- GeSi4C5 (space group P3m1): PET-OMAD-S (machine-learned potential) (remark: without LO-TO splitting) highest zone-center phonon frequency 894 cm⁻¹
- TaNbP2 (space group P-6m2): r2SCAN+rVV10 lowest optical phonon at the zone centre (negative if imaginary) 188.3 cm⁻¹
- TaSiC2 (space group P63mc), at 9 GPa: DFT (PBE) change in volume -4.095 %
- Na5Cl3Br2 (space group Immm), on the lattice of Ag5Cl3Br2: DFT (PBE) hole mass (harmonic mean over directions) 1.232 m_e
- PbGe5C2 (space group P3m1), at 1.5 GPa: DFT-LDA density of states within about 0.4 eV of the Fermi level 0.198 states/eV per atom
- NiCu3 (space group Pm-3m), on the lattice of PtCu3: DFT-LDA mean Fermi velocity 4.014 10⁵ m/s, largest spin moment on one atom 0.000 μB
- cubic perovskite SrNbO3 (space group Pm-3m), +2.4% biaxial strain in the (001) plane: DFT (PBE) (remark: doubtful) energy relative to the unstrained cell 15.11 meV/atom
- Li7Pb2 (space group Cmmm): rev-vdW-DF2 formation energy -0.3 eV per atom
- BeLa2As2Te (space group P-6m2): PW91 volume 34 Å³ per atom
- Sc3GaN4 (space group Pm): revPBE (remark: doubtful: it includes the strain energy of another functional's geometry) formation energy -1.3 eV per atom
- Ga2CO (space group P-6m2): SevenNet-l3i5 (machine-learned potential) elastic constant C44 78.34 GPa, Poisson's ratio (Hill average) 0.336, longitudinal speed of sound in a polycrystal 6.489 km/s, transverse speed of sound in a polycrystal 3.223 km/s, elastic Debye temperature 472.2 K
- CoNiSn2 (space group Pmc21), on the lattice of CoNiGe2: DFT-LDA density of states within about 0.2 eV of the Fermi level 0.321 states/eV per atom
- MgGeZnO3 (space group P3m1), on the lattice of MgCdZnO3: DFT (PBE) hole mass (harmonic mean over directions) 7.569 m_e
- Ta2Co (space group I4/mcm): DFT (PBE) lattice constant a 6.126 Å, lattice constant c 4.976 Å, density 14.97 g/cm³, mean distance to the nearest neighbour 2.572 Å [measured: a = 6.116, c = 4.969 Å (diffraction)]
- Ag2CoSb (space group Fm-3m): DFT (PBE) (remark: not the ground state) density 9.112 g/cm³, mean distance to the nearest neighbour 2.863 Å, lattice constant a 6.611 Å, mean distance from the Sb site to its 8 nearest neighbours 2.863 Å
- Ti3WSi4 (space group Pmmm): DFT (PBEsol) formation energy -0.5 eV per atom
- Hf3Pt (space group P63/mmc): LDA (VWN) density of states within about 0.2 eV of the Fermi level 1.043 states/eV per atom
- 3C-silicon carbide (space group F-43m), +1.5% uniaxial strain along [110], other dimensions held: GW (G0W0@PBEsol) calculated band gap 2.1 eV [measured: unstrained SiC (3C, F-43m): band gap 2.2 eV (bulk)]
- anti-CdI2-type silver oxide: PET-MAD-S 1.6 (machine-learned potential) lowest optical phonon at the zone centre (negative if imaginary) 118.8 cm⁻¹
- CdSeMoO6, sheet, -3% biaxial strain in its plane: HSE06@PBE calculated smallest direct gap 5.029 eV
- PbSi7C8 (space group Pm): DFT-LDA mean electron effective mass 0.27 electron masses
- alpha-silicon nitride, +1% biaxial strain in the (11-20) plane: HSE06+D4 calculated band gap 6.1 eV [measured: unstrained Si3N4 (P31c): optical gap 5.6 eV (powder, diffuse reflectance edge)]
- ScRu3C (space group Pm-3m): PET-OMat-S (machine-learned potential) shear modulus (Hill average) 145.4 GPa, Young's modulus (Hill average) 360.5 GPa, elastic constant C11 466.2 GPa, elastic constant C12 113.2 GPa, elastic constant C44 127.7 GPa, Poisson's ratio (Hill average) 0.240
- Ga4Al2SbPAs4 (space group C2), -2% biaxial strain in the (001) plane: DFT (PBEsol) longest distance from Ga to its first shell of neighbours 2.569 Å, strain normal to the (001) plane 1.847 %
- cementite-type Pd3P, +1.6% uniaxial strain along [010]: r2SCAN meta-GGA density of states within about 0.4 eV of the Fermi level 0.363 states/eV per atom, energy relative to the unstrained cell 1.337 meV/atom, uniaxial stress, positive in tension 1.845 GPa
- barium manganate(V) (space group R-3m), +1.5% uniaxial strain along [0001]: DFT (PBEsol) mean electron effective mass 1.64 electron masses
- antiperovskite Fe3RhN (space group Pm-3m), -1% biaxial strain in the (001) plane: DFT (PBEsol) net magnetic moment 1.5 μB per atom [measured: unstrained Fe3RhN (Pm-3m): saturation moment per atom 1.66 μB (powder, saturation magnetisation)]
- FeCoNi2 (space group Pmm2), +2.4% biaxial strain in the (010) plane, other dimensions held: MEAM (force field) energy relative to the unstrained cell 16.77 meV/atom, mean in-plane stress, positive in tension 9.379 GPa
- WMoP2Br2 (space group P-6m2), at 1.5 GPa: rev-vdW-DF2 change in volume -2.195 %
- hexagonal molybdenum phosphide: DFT (PBE) volume 15 Å³ per atom [measured: volume 14.35 Å³/atom (diffraction)]
- Ga3AlN4 (space group P3m1), +3% biaxial strain in the (0001) plane, other dimensions held: PET-MAD-S 1.6 (machine-learned potential) (remark: without LO-TO splitting) highest zone-center phonon frequency 732 cm⁻¹
- SnSi5Ge6 (space group Cm): HSE06 hybrid DFT calculated smallest direct gap 0.881 eV